crystal	space group	method	theoretical band gap [eV]	experiment
MgZrF6	Fm-3m	DFT (r2SCAN)	7.58	-
Al5CeRh2	Immm, orthorhombic	DFT (PBE)	0.00	-
Bi2F7Rb	P1, triclinic	r2SCAN+rVV10	4.89	-
CoNa2O4Tc	P2/m, monoclinic	r2SCAN+U	1.56	-
Au4MgPt	Amm2, orthorhombic	DFT (r2SCAN)	0.00	-
GaNi2Si3	P-4m2, tetragonal	DFT (r2SCAN)	0.00	-
N2S3Sc4	Pnna, orthorhombic	DFT (r2SCAN)	2.28	-
O4TiV	Pc, monoclinic	r2SCAN+U	0.72	-
MnFeRhCl6	Pnn2	r2SCAN+rVV10	0.42	-
moganite (silica)	-	hybrid DFT (HSE06)	7.77	SiO2 (quartz, P3121): band gap = 9.0 eV (approximate)
titanium dioxide-II	-	hybrid DFT (HSE06)	4.19	TiO2 (Pbcn): band gap = 3.18 eV (powder, nanostructure, valence-loss EELS and UV-VIS diffuse reflectance)
K5O4Rb3	Cm, monoclinic	DFT (r2SCAN)	1.99	-
CaAl2Se4	Ama2	hybrid DFT (HSE06)	3.64	-
Ag3AsCl6	P21	DFT (r2SCAN)	1.52	-
Li4GeO4	Cmcm	DFT (PBEsol)	4.22	-
B6GdScV	Pmma, orthorhombic	DFT (PBE)	0.00	-
Sr2AsI2	C2/m	r2SCAN+rVV10	1.18	-
MnNiO3	Im-3, cubic	DFT (r2SCAN)	0.00	MnNiO3 (rhombohedral, R-3): band gap = 2.2 eV (nanostructure, UV-visible absorption)
Ba2IrN2Rh	P-3m1, trigonal	hybrid DFT (HSE06)	0.62	-
Li2BaMg2	I4/mmm	DFT (PBE)	0.00	-
Cl3Li4NbS2	P-6m2, hexagonal	hybrid DFT (HSE06)	1.43	-
lithium metaborate	P2_1, monoclinic	r2SCAN+rVV10	6.08	LiBO2 (P21/c): optical gap = 7.56 eV (vacuum-UV transmission cutoff)
I2MnNi	R3m, rhombohedral	hybrid DFT (HSE06)	2.01	-
K4As2O7Br2	C2	hybrid DFT (HSE06)	3.15	-